{"compound": "orthorhombic HfWRe₂N₆ (hafnium tungsten rhenium nitride)", "space_group": "Cmcm, #63", "method": "r2SCAN", "shear modulus μ [GPa]": 171, "Young modulus [GPa]": 420}
{"compound": "hexagonal ScCuGe (scandium copper germanide)", "space_group": "P-62m, #189", "method": "r2SCAN", "shear modulus μ [GPa]": 76, "Young modulus [GPa]": 186}
{"compound": "Cu3Ga2AlO6", "space_group": "P63/mcm", "method": "r²SCAN+U", "shear modulus μ [GPa]": 69, "Young modulus [GPa]": 183}
{"compound": "HgAs2", "space_group": "P43212", "method": "r2SCAN", "shear modulus μ [GPa]": 14, "Young modulus [GPa]": 34}
{"compound": "hexagonal Sc₂MgB₆ (scandium magnesium boride)", "space_group": "P6/mmm, #191", "method": "r2SCAN", "shear modulus μ [GPa]": 183, "Young modulus [GPa]": 412}
{"compound": "LiVRhIn", "space_group": "F-43m", "method": "r2SCAN", "shear modulus μ [GPa]": 51, "Young modulus [GPa]": 137}
{"compound": "monoclinic TiO₂ (titanium oxide)", "space_group": "P2/m, #10", "method": "r2SCAN", "shear modulus μ [GPa]": 41, "Young modulus [GPa]": 108, "experiment": "TiO2 (P42/mnm): Young's modulus 285.1 GPa (Hill average of measured elastic constants); TiO2 (rutile, P42/mnm): shear modulus 112.04 GPa (single crystal, 298 K, Hill average from single-crystal constants, ultrasonic pulse)"}
{"compound": "monoclinic ZnCo₂O₄ (zinc cobalt oxide)", "space_group": "P2/m, #10", "method": "r2SCAN", "shear modulus μ [GPa]": 81, "Young modulus [GPa]": 210}
{"compound": "rhombohedral As₂GaGeNaSi₂", "space_group": "R3m, #160", "method": "r²SCAN+rVV10", "shear modulus μ [GPa]": 33, "Young modulus [GPa]": 81}
{"compound": "rhombohedral BeMgSTe", "space_group": "R3m, #160", "method": "r²SCAN+rVV10", "shear modulus μ [GPa]": 26, "Young modulus [GPa]": 69}
{"compound": "trigonal Bi₃DyO₁₃PbSi₃", "space_group": "P3, #143", "method": "r2SCAN", "shear modulus μ [GPa]": 40, "Young modulus [GPa]": 104}
{"compound": "orthorhombic CoNiPtSi₆ (cobalt nickel platinum silicide)", "space_group": "Imm2, #44", "method": "r2SCAN", "shear modulus μ [GPa]": 64, "Young modulus [GPa]": 170}
{"compound": "tetragonal Mg-Rh-Pt compound Mg₄RhPt", "space_group": "I422, #97", "method": "r2SCAN", "shear modulus μ [GPa]": 36, "Young modulus [GPa]": 93}
{"compound": "GaAlSe3", "space_group": "Cm", "method": "r²SCAN+rVV10", "shear modulus μ [GPa]": 23, "Young modulus [GPa]": 57}
{"compound": "monoclinic Nb₆V₃O₁₁ (niobium vanadium oxide)", "space_group": "Cm, #8", "method": "r²SCAN+U", "shear modulus μ [GPa]": 115, "Young modulus [GPa]": 288}
{"compound": "Be3CoS4", "space_group": "Pmn21", "method": "r2SCAN", "shear modulus μ [GPa]": 55, "Young modulus [GPa]": 137}
{"compound": "YMnAsO6", "space_group": "P312", "method": "r2SCAN", "shear modulus μ [GPa]": 88, "Young modulus [GPa]": 228}
{"compound": "Ti4Be5Si3", "space_group": "Pm", "method": "r2SCAN", "shear modulus μ [GPa]": 106, "Young modulus [GPa]": 255}
{"compound": "orthorhombic Y₃InC₂ (yttrium indium carbide)", "space_group": "Pmmn, #59", "method": "r2SCAN", "shear modulus μ [GPa]": 30, "Young modulus [GPa]": 78}
{"compound": "monoclinic V₂O₅ (vanadium oxide)", "space_group": "P2₁/m, #11", "method": "r²SCAN+U+rVV10", "shear modulus μ [GPa]": 29, "Young modulus [GPa]": 75}
{"compound": "CaYTe2", "space_group": "Fd-3m", "method": "r2SCAN", "shear modulus μ [GPa]": 30, "Young modulus [GPa]": 76}
{"compound": "InGaTe5", "space_group": "I-4", "method": "r²SCAN+rVV10", "shear modulus μ [GPa]": 18, "Young modulus [GPa]": 44}
{"compound": "Rb7NbBi2Sb2", "space_group": "Imma", "method": "r²SCAN+rVV10", "shear modulus μ [GPa]": 5, "Young modulus [GPa]": 13}
{"compound": "half-Heusler IrSnTi", "method": "r2SCAN", "shear modulus μ [GPa]": 42, "Young modulus [GPa]": 116}